compound & symmetry & case & method & computed band gap [eV] & measured \\
\hline
Au₂CaBa & P4/mmm & - & AM05 & 0.00 & - \\
GaCuTiSc & P4mm & - & HSE06 & 0.00 & - \\
MoTeS₄ & P2/m & +3% biaxial strain in the (100) plane, other dimensions held & r2SCAN & 0.00 & - \\
Al₄PN₂Sb & P-4m2 & - & PBEsol & 0.00 & - \\
Y2Sc3In2N7 & R3m & -1.5% biaxial strain in the (0001) plane & r²SCAN+D3(BJ) & 0.94 & - \\
CaBaS₂ & R-3m & - & r²SCAN-L & 2.34 & - \\
PbSrNa₂I₆ & R3 & - & WC & 3.29 & - \\
CdSr₂O₃ & Imm2 & - & AM05 & 1.56 & - \\
GeSi₃ & P-6m2 & -1% biaxial strain in the (0001) plane & HSE06 & 0.94 & - \\
InAlBAs3 & Pmn21 & on the lattice of InAlBP3 & PBEsol & 0.00 & - \\
Ge₈SSe₃Te₄ & R-3m & - & GAM & 0.55 & - \\
silver thiophosphate & Pmn2₁ & - & evGW0@r²SCAN & 2.22 & optical gap 2.43 eV (at room temperature, by diffuse reflectance) \\
zirconium germanate & Cmmm & - & mBJ & 2.88 & - \\
Hg₂Cd₃S₃Se₂ & R3m & - & HSE06 & 0.80 & - \\
PtNi₃N & Pm-3m & - & optB88-vdW & 0.00 & - \\
HfPt3S8 & P-3m1 & +1.5% biaxial strain in the (0001) plane & optB88-vdW & 0.39 & - \\
K₂SrO₂ & C2/m & - & HSE12 & 1.69 & - \\
layered lithium cobalt oxide & R-3m & +2.4% uniaxial strain along [1-100] & SCAN0 & 5.70 & - \\
KNa4Br5 & R-3m & - & DD-r²SCANH+SOC & 7.07 & - \\
PdTiSi & P6₃mc & - & HSE06 & 0.00 & - \\
1T-SnSe2 & P-3m1 & +1.5% biaxial strain in the (0001) plane & HSE12s & 1.18 & unstrained SnSe2 (P-3m1): band gap 1.2 eV (300 K, optical absorption) \\
MnMoV₂ & P4/mmm & - & vdW-DF2 & 0.00 & - \\
GaB2P3 & Imm2 & - & LDA & 0.48 & - \\
SnPdPr & P-62m & - & PBEsol & 0.00 & - \\